First-principles data

Within PBE, a sheet of antimony telluride is found to have a valence band maximum below the vacuum level of 5.11 eV.
Within LDA, a sheet of bismuth sulfide (ε_biax = -1% in plane) is found to have an electron affinity of 5.39 eV.
Within MACE-MPA-0 (machine-learned potential), CuSe [P42/mmc] (remark: without LO-TO splitting) is found to have a highest optical phonon frequency at Γ of 218 cm^-1. Measurements on CuSe (hexagonal CuSe, P63/mmc) find a highest zone-centre phonon of 262 cm⁻¹ (powder, micro-Raman spectroscopy).
Mg2CrMoO8 [Amm2] (-2.25% uniaxial strain along [100], other dimensions held) was studied in PET-OMat-S (machine-learned potential), where its strain-induced change in total energy equals 1.860 meV/atom and its σ (uniaxial, tension positive) equals -2.054 GPa.
Within MACE-MPA-0 (machine-learned potential), PdTe2 [P-3m1] (-2% uniaxial strain along [1-100]) (remark: without LO-TO splitting) is found to have a highest optical phonon frequency at Γ of 156 cm^-1.
rhombohedral CIn2S [#160] ((0001) plane strained biaxially by +2%) was studied in PBEsol, where its average volume per atom equals 21.2 A^3/atom.
Within r2SCAN, tetragonal Hf3O10Sr4 [#139] is found to have a formation energy per atom of -3.54 eV/atom.
rhombohedral AlBi2FeO6 [#146] (same cell size and shape as Bi2RuFeO6) was studied in PBE, where its maximum local spin moment equals 3.947 Bohr magnetons.
Within PBEsol, hexagonal HfN3Zr2 [#187] ((0001) plane strained biaxially by +0.5%) is found to have an a-axis length of 3.163 Å, a lattice constant c of 16.23 Å, a density of 9.514 g/cm^3, a mean distance to the closest neighbouring atom of 2.269 Å, a d_min(Hf–first shell) of 2.263 Å and a first-shell Hf bond distance (max.) of 2.266 Å.
cubic In3La [#221] was studied in PBE+SOC (remark: doubtful), where its average electron speed at the Fermi level equals 5.666 10⁵ m/s.
Within PBEsol, Li2TaNbO6 [R-3] (+2% biaxial strain in the (0001) plane, other dimensions held) is found to have a strain-induced change in total energy of 7.144 meV/atom and a mean biaxial stress (tension positive) of 5.785 GPa.
CsGaS2-mC16 [#15] ((001) plane strained biaxially by -2.4%) was studied in PBE, where its average volume per atom equals 32.0 A^3/atom. When unstrained CsGaS2 (C2/c) is measured, the volume is 30.83 Å³/atom (diffraction).
cubic O6SnSr2Ti [#225] was studied in PBEsol, where its computed band-gap energy equals 3.18 eV.
Within GW (G0W0 from PBE), zinc-blende cadmium telluride is found to have a computed band-gap energy of 1.36 eV. As measured, CdTe (F-43m) has a band gap of 1.49 eV (300 K).
Within PBEsol+SOC, a sheet of GeSSe is found to have a density of electronic states g(E) within roughly 0.2 eV on either side of the Fermi level of 0.155 states/eV per atom.
LiAgP2S6 [C2] was studied in GLLB-SC, where its CBM effective mass equals 1.83 m0.
Zr2HfCN2 [I4/mmm] was studied in PBEsol, where its formation energy per atom equals -1.69 eV/atom.
Within rev-vdW-DF2, hexagonal boron nitride ((0001) plane strained biaxially by -0.75%) is found to have a strain-induced change in total energy of 3.607 meV/atom and a mean biaxial stress (tension positive) of -8.428 GPa.
WZrS4 [P-6m2] was studied in GFN1-xTB (tight binding) (remark: doubtful: it relaxed to a cell whose proportions differ from the given one's by over 8%), where its VRH shear modulus G equals 24.43 GPa, its E_Hill equals 64.31 GPa, its C11 equals 148.8 GPa, its C12 equals 57.86 GPa and its C13 equals 18.49 GPa.
Within GW (G0W0 from PBE), Ge3SiO8 [P2/m] (+2.4% biaxial strain in the (010) plane, other dimensions held) is found to have a computed minimum vertical band gap of 3.678 eV.
marcasite-type OsP2 [Pnnm] (-1% uniaxial strain along [100]) was studied in GW (G0W0 from PBE) (remark: doubtful: the step to a band edge, which was taken from another method's bands, may not hold here), where its computed band-gap energy equals 1.01 eV. Experiment gives unstrained OsP2 (Pnnm) an optical gap of 1.2 eV (ceramic, 298 K, approximate, sintered sample, diffuse reflectance).
Within WC, rhombohedral ordered MgSn0.5Ge0.5O3 [#146] is found to have a CBM effective mass of 0.31 m0.
MgZn3O4 [R3m] (-3% uniaxial strain along [1-100], other dimensions held) was studied in PBEsol, where its computed band-gap energy equals 1.00 eV. In experiments on MgZn3O4 (alloy, P63mc), the band gap is 3.83 eV (film, optical absorption).
rock-salt tin monosulfide was studied in PW91, where its VRH shear modulus G equals 31.82 GPa, its E_Hill equals 80.22 GPa, its C11 equals 134.6 GPa, its C12 equals 16.44 GPa, its C44 equals 20.47 GPa and its Voigt-Reuss-Hill Poisson ratio ν_VRH equals 0.261. When SnS (Pnma) is measured, the shear modulus is 23.11 GPa (polycrystal, 97% dense, ultrasonic speeds), the Young's modulus is 39.6 GPa (ultrasonic pulse echo) and the Poisson's ratio is 0.251 (polycrystal, 97% dense, ultrasonic longitudinal and transverse speeds).